{"formula": "CdCaO₂", "sg": "No. 166", "xc": "DFT (PBEsol)", "remark": "doubtful", "mean lattice thermal conductivity at 300 K [W/(m K)]": 7.861, "lattice thermal conductivity along the c axis at 300 K [W/(m K)]": 6.171, "mean lattice thermal conductivity at 300 K with a single isotope of each element [W/(m K)]": 7.998}
{"formula": "Sn₂AgMgSr", "sg": "No. 119", "case": "uniaxial [001] strain of -1.5%", "xc": "DFT (r2SCAN)", "mean transverse strain [%]": 0.441}
{"formula": "NbWTa₂C₄", "sg": "No. 65", "xc": "PBEsol+DMFT", "largest lasting moment of a d shell in the paramagnet [μB]": 0.072, "largest instantaneous moment of a d shell [μB]": 1.651, "mass enhancement of the quasiparticles": 1.019}
{"formula": "GaNiBa", "sg": "No. 194", "xc": "DFT (r2SCAN)", "density [g/cm³]": 5.830, "mean distance to the nearest neighbour [Å]": 2.766, "lattice constant a [Å]": 4.173, "lattice constant c [Å]": 10.04, "mean distance from the Ga site to its 3 nearest neighbours [Å]": 2.409}
{"formula": "AlGa₄BP₆", "sg": "No. 156", "xc": "optB88-vdW", "remark": "doubtful: the cell isn't fully relaxed", "volume [Å³ per atom]": 19.5}
{"formula": "Mn4S3Se", "sg": "Cm", "xc": "DFT-LDA", "remark": "not the ground state; doubtful: it includes the strain energy of another functional's geometry", "formation energy [eV per atom]": 0.00}
{"formula": "AlGa₄InSb₆", "sg": "No. 156", "xc": "DFT (r2SCAN)", "remark": "doubtful", "lattice thermal conductivity along the c axis at 300 K [W/(m K)]": 9.951}
{"formula": "TaW3Mo4", "sg": "Pmmm", "case": "+1.5% biaxial strain in the (100) plane", "xc": "DFT (r2SCAN)", "volume [Å³ per atom]": 16.3}
{"formula": "Te₂O₂I₇Br", "sg": "No. 1", "xc": "rVV10", "formation energy [eV per atom]": -0.56}
{"formula": "Ti6NbMo2Ni3", "sg": "Cmmm", "xc": "PET-OMat-S (machine-learned potential)", "shear modulus (Hill average) [GPa]": 40.41, "Young's modulus (Hill average) [GPa]": 111.3, "highest zone-centre vibration of the computed cell [cm⁻¹]": 277.4, "energy of mixing from Ti2NbNi and Ti2MoNi in the P4/mmm structure [meV/atom]": 11.00, "Poisson's ratio (Hill average)": 0.377, "longitudinal speed of sound in a polycrystal [km/s]": 5.441}
{"formula": "Ba3Bi2O8", "sg": "R-3m", "xc": "DFT (r2SCAN)", "remark": "without LO-TO splitting", "highest zone-center phonon [cm⁻¹]": 685}
{"formula": "ordered HfS₁.₅Te₀.₅", "sg": "No. 156", "xc": "r²SCAN+rVV10", "density of states within about 0.2 eV of the Fermi level [states/eV per atom]": 0.201}
{"formula": "Ga₆Ir₂CeLa", "sg": "No. 38", "xc": "DFT (r2SCAN)", "lowest optical phonon at the zone centre (negative if imaginary) [cm⁻¹]": 51.84}
{"formula": "PdPtSi", "sg": "No. 129", "xc": "DFT (r2SCAN)", "density of states within about 0.2 eV of the Fermi level [states/eV per atom]": 0.127, "Drude plasma energy (mean over directions) [eV]": 3.570, "Drude plasma energy (in the basal plane) [eV]": 3.766, "Drude plasma energy (along c) [eV]": 3.142, "resistivity times mean free path, ρλ (mean over directions) [10⁻¹⁶ Ω m²]": 33.12, "resistivity times mean free path, ρλ (in the basal plane) [10⁻¹⁶ Ω m²]": 29.56}
{"formula": "VLi₃Se₄", "sg": "No. 215", "xc": "DFT (PBEsol)", "remark": "without LO-TO splitting", "highest zone-center phonon [cm⁻¹]": 435}
{"formula": "CoNbSi", "sg": "No. 216", "xc": "PET-OMat-S (machine-learned potential)", "longitudinal speed of sound in a polycrystal [km/s]": 7.070, "transverse speed of sound in a polycrystal [km/s]": 3.799, "elastic Debye temperature [K]": 512.1}
{"formula": "Sc3In3Al2N8", "sg": "P2/m", "case": "-2% uniaxial strain along [010]", "xc": "PET-OMAD-S (machine-learned potential)", "energy relative to the unstrained cell [meV/atom]": 4.663, "uniaxial stress, positive in tension [GPa]": -6.912}
{"formula": "PbFe", "sg": "No. 191", "xc": "r²SCAN+SOC", "density of states within about 0.2 eV of the Fermi level [states/eV per atom]": 0.546, "largest spin moment on one atom [μB]": 2.849, "largest orbital moment on one atom, in size [μB]": 0.085}
{"formula": "PtSnZrSe₆", "sg": "No. 8", "xc": "DD-r²SCANH+SOC", "calculated smallest direct gap [eV]": 1.488}
{"formula": "CdCs₃H₅", "sg": "No. 140", "xc": "hybrid DFT (HSE06)", "calculated band gap [eV]": 3.64}
{"formula": "AgRuNb₂", "sg": "No. 123", "xc": "HISS", "volume [Å³ per atom]": 16.1}
{"formula": "ordered In₀.₆₂₅Al₀.₃₇₅Sb", "sg": "No. 160", "xc": "PET-MAD-S 1.6 (machine-learned potential)", "volume [Å³ per atom]": 32.8}
{"formula": "Al₂In₄AsPSb₄", "sg": "No. 5", "xc": "hybrid DFT (HSE06)", "formation energy [eV per atom]": -0.27}
{"formula": "Sn₂CuNiCo", "sg": "No. 156", "xc": "r²SCAN-L", "volume [Å³ per atom]": 15.8}
{"formula": "InGeSb₂", "sg": "No. 166", "xc": "optB88-vdW", "density of states within about 0.2 eV of the Fermi level [states/eV per atom]": 0.572, "mean Fermi velocity [10⁵ m/s]": 9.334}
{"formula": "Al₅Ru", "sg": "No. 123", "xc": "DFT (r2SCAN)", "volume [Å³ per atom]": 15.2}
{"formula": "RhY₂Si", "sg": "No. 38", "xc": "rev-vdW-DF2", "lowest optical phonon at the zone centre (negative if imaginary) [cm⁻¹]": 97.84}
{"formula": "LiBrF₄", "sg": "No. 82", "xc": "DFT (r2SCAN)", "lattice constant a [Å]": 6.428, "lattice constant c [Å]": 4.382, "density [g/cm³]": 2.987, "mean distance to the nearest neighbour [Å]": 1.877, "mean distance from Br to its 4 nearest neighbours [Å]": 1.911}
{"formula": "Zr₃S₂Se₄", "sg": "No. 146", "case": "uniaxial [0001] strain of -2%", "xc": "r²SCAN+D3(BJ)", "remark": "without LO-TO splitting", "highest zone-center phonon [cm⁻¹]": 306}
{"formula": "Y6WO12", "sg": "R-3", "case": "-3% biaxial strain in the (11-20) plane", "xc": "DFT (r2SCAN)", "lattice constant c [Å]": 9.045, "density [g/cm³]": 6.082, "mean distance to the nearest neighbour [Å]": 2.082, "shortest distance from O to its first shell of neighbours [Å]": 1.905, "longest distance from O to its first shell of neighbours [Å]": 2.274, "strain normal to the (11-20) plane [%]": 2.862, "lab value": "unstrained Y6WO12 (Fm-3m): density 6000 kg/m³, or 6 g/cm³; unstrained Y6WO12 (R-3): a = 9.751, c = 9.332 Å (diffraction)"}
{"formula": "Ga₂Zn₂O₅", "sg": "No. 160", "case": "+1.5% equibiaxial strain in (10-10)", "xc": "hybrid DFT (HSE06)", "volume [Å³ per atom]": 11.1}
{"formula": "Al₂GaP₃", "sg": "No. 20", "xc": "DD-r²SCANH+SOC", "calculated smallest direct gap [eV]": 2.495}